Formula & Space group & Case & Functional & Remark & Result & measured \\
\hline
Li₂MnFeO₄ & C2/c, no. 15 & - & PBE+U & - & a-axis lattice constant 8.290 Å; unit cell dimension b 8.232 Å; unit-cell edge length c 6.034 Å; conventional unit-cell parameter β 132.6 deg & - \\
FeHI & P6₃/mmc, no. 194 & - & GGA-PBE & not the ground state; doubtful & largest on-site spin moment 2.733 μB & - \\
Na₂NiTiO₄ & P2/m, no. 10 & ε_biax = -0.75% in the (100) plane & CHGNet 0.3.0 (machine-learned potential) & - & volume 10.7 Å^3/atom & - \\
CrOsO₆ & P4/mbm, no. 127 & ε_biax = +1% in the (001) plane & r²SCAN & - & a-axis lattice constant 5.142 Å; unit-cell edge length c 7.330 Å; ρ 5.796 g/cc; avg. NN distance rNN 1.833 Å; εzz (z normal to the (001) plane) -0.086 % & - \\
PbBi₂Se₄ & - & sheet, uniaxially strained in-plane by +3%, normal to a shortest lattice vector, remaining dimensions unchanged & HSE06@PBE & - & computed bandgap energy 1.20 eV & - \\
Fe₃In & Pm3̄m, no. 221 & - & GGA-PBEsol & - & volume 13.3 Å^3/atom & - \\
Au₂PbPSb & Amm2, no. 38 & +3.6% [010] uniaxial strain, lateral dimensions fixed & r²SCAN & - & average DOS within approximately ±0.2 eV of the Fermi level 0.354 states/eV per atom & - \\
W₂CoNiSi₂ & R3̄m, no. 166 & - & GGA-PBEsol & - & average DOS within approximately ±0.2 eV of the Fermi level 0.508 states/eV per atom; spin polarization ratio near the Fermi energy 14.84 %; largest on-site spin moment 0.876 μB & - \\
tin & R3̄, no. 148 & - & LDA & - & average DOS within approximately ±0.2 eV of the Fermi level 0.246 states/eV per atom & - \\
Mo₂SeTe₃ & - & sheet, uniaxial strain of -1% parallel to the shortest primitive vector & Stillinger-Weber (force field) & - & strain energy 0.937 meV atom⁻¹; uniaxial membrane stress (negative in compression) -0.848 N/m & - \\
rock-salt tantalum monocarbide & - & - & LDA & - & average DOS within approximately ±0.2 eV of the Fermi level 0.308 states/eV per atom; Fermi-surface average of vF 9.682 10⁵ m/s; arithmetic mean of the Voigt and Reuss shear moduli 239.1 GPa; isotropic Young's modulus in the Voigt–Reuss–Hill (VRH) scheme 587.2 GPa; C11 813.0 GPa; C12 133.7 GPa & shear modulus 220 GPa (B1, 300 K), Young's modulus 550 GPa, C11 550 GPa (B1, single crystal, neutron data), C12 150 GPa (B1, single crystal, neutron data) \\
Hf2ZrNb3N6 & P3m1 & - & MACE-MPA-0 (machine-learned potential) & - & bulk modulus 284 GPa & - \\
BaSrHf₂O₆ & P4/mmm, no. 123 & +2.4% [110] uniaxial strain, lateral dimensions fixed & GGA-PBEsol & doubtful & mh* (harmonic average over directions) 1.216 m0 & - \\
In2GaAs3 & P3m1 & - & GGA-PBE & - & bulk modulus 51 GPa & - \\
LaLuF6 & P2/m & on the lattice of YLuF6 & SevenNet-l3i5 (machine-learned potential) & - & minimum optical phonon frequency ω_min at the Γ point (imaginary modes negative) -150.4 cm⁻¹ & - \\
Al3GaN4 & P3m1 & +1.5% shear strain between [1-100] and [0001] & HSE06@PBE & - & computed minimum direct band gap 4.446 eV & Al0.75Ga0.25N (alloy, wurtzite, P63mc): band gap 5.25 eV (film, 300 K, deep-UV photoluminescence) \\